Calculated properties

| compound | symmetry | case | method | remark | result | lab value |
|---|---|---|---|---|---|---|
| RbLiS | P213 | - | r2SCAN | - | volume 25.0 Å³/atom | RbLiS (P4/nmm): volume = 23.67 Å³/atom (diffraction) |
| calcium fluoroberyllate (CaBeF₄) | I4₁/a | - | PBE | - | volume 11.3 Å³/atom | - |
| Br₄CuGa | P4̄2c | - | rev-vdW-DF2 | - | volume 28.6 Å³/atom | - |
| Bi₂Ca₆Ge | P6̄2m | - | r2SCAN+rVV10 | - | magnetic moment 0.22 μB/atom | - |
| CsPbPd | F4̄3m | - | r2SCAN | - | magnetic moment 0.00 μB/atom | - |
| AuCsO₅Te | C2/m | - | r2SCAN | - | formation energy -1.02 eV/atom | - |
| Br₂Cl₂Ru | Cmmm | - | r2SCAN+rVV10 | - | magnetic moment 0.00 μB/atom | - |
| Cs2BaF4 | Pnma | - | r2SCAN+rVV10 | - | magnetic moment 0.00 μB/atom | - |
| I₃MoNe | P6̄ | - | r2SCAN+rVV10 | - | magnetic moment 0.00 μB/atom | - |
| ScHS | P4/nmm | - | HSEsol | - | volume 12.4 Å³/atom | - |
| chalcopyrite magnesium silicon arsenide | - | - | an optimally tuned hybrid (PBE-based) | - | tuned share of exact exchange at short range 28.8 %; spread of the Wannier function that it's tuned on 3.28 Å² | - |
| lithium carbodiimide (Li₂CN₂) | I4/mmm | - | r2SCAN+rVV10 | - | magnetic moment 0.00 μB/atom | - |
| Bi₂NiO₆ | P4₂/mnm | - | r2SCAN+U | - | volume 12.6 Å³/atom | - |
| CaLaH5 | P3m1 | - | r2SCANh | - | computed least direct gap 2.89 eV; density 3.34 g/cm³; energy above competing phases 133 meV/atom | - |
| orthorhombic tungsten telluride | - | - | r2SCAN+rVV10 | - | computed band gap 0.00 eV | WTe2 (1T' monolayer, Pmn21): band gap = 0.06 eV (monolayer, film, doped, ARPES) |
| Mg₄O₉Sb₂ | P3̄c1 | - | DD-r2SCANH with spin-orbit coupling | - | excess of the least direct gap over the band gap by DD-r2SCANH 0.00 eV | - |
| B₂MgNi₂ | C2/c | - | r2SCAN | - | density 5.02 g/cm³; cohesive energy 4.94 eV/atom; states at Fermi level 0.179 per eV per atom | - |
| AsOs₂SbTe₂ | P2₁ | - | r2SCAN | - | shear modulus 92 GPa; Young's modulus 225 GPa | - |
| SrCuScS3 | P21/m | - | HSEsol | - | volume 20.2 Å³/atom | - |
| Al₂Ni₅Zn | Pmm2 | - | r2SCAN | - | shear modulus 58 GPa; Young's modulus 158 GPa | - |
| BaEuCd2 | Fm-3m | - | PBE | - | largest atomic moment 6.94 μB; magnetisation 0.00 T; size of the spin polarisation at Fermi level 0.0 %; lead of parallel spins over the best other order -15 meV per magnetic atom | - |
| AsAuBa₂ | Fm3̄m | - | the RPA on formation and cohesion (on PBEsol's orbitals) | from grey As | formation energy by the RPA -1.09 eV per atom | - |
| thallium cobalt trichloride (TlCoCl₃) | Pnma | - | HSE06 | - | formation energy -1.14 eV/atom | - |
| LaLuS₃ | Cmcm | gap: HSE06, wavelength: 589, thickness: 500 | PBE with spin-orbit coupling, by independent particles and with the shift to HSE06's gap | - | electronic permittivity by independent particles with spin-orbit coupling 6.93 | - |
| AuFHg₂Te₂ | P2₁ | - | r2SCAN+D4 | - | formation energy -0.54 eV/atom | - |
| O₆UW | R3̄ | - | r2SCAN | - | bulk modulus 34 GPa | - |
| tetragonal CrF₃Rb perovskite | - | - | r2SCAN+U+rVV10 | - | density 4.31 g/cm³; energy above competing phases 33 meV/atom | - |
| CuGdI₅Li | Cc | - | r2SCAN | - | computed band gap 1.66 eV | - |
| CsNa₂Se₄Ta | I4̄2m | - | r2SCAN | - | formation energy -1.25 eV/atom | - |
| Br₆KLuRb₂ | Pc | - | HSE06 | - | computed band gap 5.76 eV | - |
| Ni₄O₅Pd | R3̄m | - | r2SCAN+U | - | volume 9.6 Å³/atom | - |
| F₄KTi | P4/mmm | bands: r2scan | r2SCAN | - | width of the frontier d band 1.50 eV; strongest hopping in the frontier d bands 0.186 eV; dimensions in which the strong hoppings join the ions 2; spread of the frontier d orbitals' levels 0.22 eV | - |